Computed values

We ran HSE06 on Y4ScSe4(110) in I4/m (18.5 Å slab) and found that its DOS within ~0.2 eV of E_F is 0.610 states/eV per atom.
We ran rMS-RPBEl on rock-salt plutonium monoarsenide and found that its DOS within ~0.2 eV of E_F is 3.628 states/eV per atom, its average electron speed at the Fermi level is 0.687 10⁵ m/s, its spin polarization around the Fermi energy is 98.43 % and its maximum atom-resolved spin moment is 4.973 μ_B. Experiment gives it an ordered moment of 0.67 μB (for Pu).
We ran PBEsol on LaPdPb(10-10) in P-62m (13.4 Å slab) and found that its DOS within ~0.2 eV of E_F is 0.557 states/eV per atom.
We ran PBEsol on Hf2VCN2(11-20) in P3m1 (9.4 Å slab) and found that its DOS within ~0.2 eV of E_F is 0.394 states/eV per atom.
We ran HSE06 on a (010) film of Nb3Mo2Ru (about 14 Å thick ({110} on the underlying cubic axes)) (remark: doubtful) and found that its DOS within ~0.2 eV of E_F is 0.486 states/eV per atom.
We ran r²SCAN on the (110) surface of Ti2TaMn in P4/mmm (16.8 Å film) and found that its DOS within ~0.2 eV of E_F is 0.897 states/eV per atom.
When Mg4LaIr2(100) in P4_2/mnm (12.6 Å slab) is calculated with BEEF-vdW, the DOS within ~0.2 eV of E_F is 0.484 states/eV per atom.
We ran PBEsol on HfTiSi in P-62m and found that its DOS within ~0.2 eV of E_F is 0.512 states/eV per atom, its VRH shear modulus G is 94.00 GPa, its Young's modulus (Voigt–Reuss–Hill average) is 234.0 GPa, its C11 is 281.4 GPa, its C12 is 80.29 GPa and its C13 is 112.4 GPa.
When Y4Ir2Pd in R-3m is calculated with vdW-DF-C09, the DOS within ~0.2 eV of E_F is 0.511 states/eV per atom.
When a (0001) film of Fe2Co3 (about 8 Å thick ({111} on the underlying cubic axes), with Mn for the outermost Co) is calculated with r²SCAN, the DOS within ~0.2 eV of E_F is 0.584 states/eV per atom, the spin polarization around the Fermi energy is -62.45 % and the maximum atom-resolved spin moment is 4.205 μ_B.
We ran HSE06 on the (10-10) surface of Y3NiZn2Al3 in P-62m (6.0 Å film) and found that its DOS within ~0.2 eV of E_F is 0.675 states/eV per atom.
When DyAgSn in P6_3mc is calculated with SCAN+rVV10 (remark: doubtful), the DOS within ~0.2 eV of E_F is 1.625 states/eV per atom.
When the (110) surface of Ni3AuZn2 in P4/mmm (4.0 Å film) is calculated with optPBE-vdW, the DOS within ~0.2 eV of E_F is 0.645 states/eV per atom.
We ran PBEsol on the (11-20) surface of RuIrNi2Al4 in R-3m (8.3 Å film) and found that its DOS within ~0.2 eV of E_F is 0.448 states/eV per atom.
When the (001) surface of Sc8Ta in I4/mmm (6.7 Å film) is calculated with SOGGA, the DOS within ~0.2 eV of E_F is 2.086 states/eV per atom.
When Mg4Rh2PtAu(10-10) in R-3m (6.4 Å slab) is calculated with HSE06, the DOS within ~0.2 eV of E_F is 0.297 states/eV per atom.
When MgHfNiZn(110) in F-43m (11.1 Å slab) is calculated with r2SCAN+rVV10, the DOS within ~0.2 eV of E_F is 0.521 states/eV per atom.
When Pt4Ag in I4/m is calculated with r2SCAN+rVV10, the DOS within ~0.2 eV of E_F is 1.142 states/eV per atom.
We ran SOGGA on BaAl2Si2 in I4/mmm and found that its DOS within ~0.2 eV of E_F is 0.254 states/eV per atom.
We ran PBEsol on the (001) surface of Ni3In4 in C2/m (4.9 Å film) (remark: doubtful: the average over energy may be far from the value at the Fermi level itself, and can even change the other way) and found that its DOS within ~0.2 eV of E_F is 0.598 states/eV per atom.
We ran r²SCAN on the (0001) surface of Ca3WN3 in P63/m (10.0 Å film) (remark: doubtful) and found that its DOS within ~0.2 eV of E_F is 0.357 states/eV per atom.
When Nb3Rh(110) in Fm-3m (9.0 Å slab) is calculated with PBEsol, the DOS within ~0.2 eV of E_F is 0.883 states/eV per atom.
When PtAu5Cu6(001) in Immm (5.9 Å slab) is calculated with PBEsol, the DOS within ~0.2 eV of E_F is 0.324 states/eV per atom.
When the (110) surface of MnRh2Al in Fm-3m (8.4 Å film) is calculated with LDA, the DOS within ~0.2 eV of E_F is 0.888 states/eV per atom, the spin polarization around the Fermi energy is 44.68 % and the maximum atom-resolved spin moment is 3.944 μ_B.